Computed values

rhombohedral GaS (gallium monosulfide) in #166 (uniaxial [112̄0] strain of +2.4%) was studied in B3PW91, where its computed bandgap energy equals 2.70 eV. In the lab, GaS (3-layer polytype, R-3m) shows a band gap of 2.55 eV (film, room-temperature photoluminescence).

tetragonal Cd1 Ge1 S2 in #123 (in the MgGeS₂ lattice) was studied in r2SCAN meta-GGA, where its computed bandgap energy equals 0.00 eV.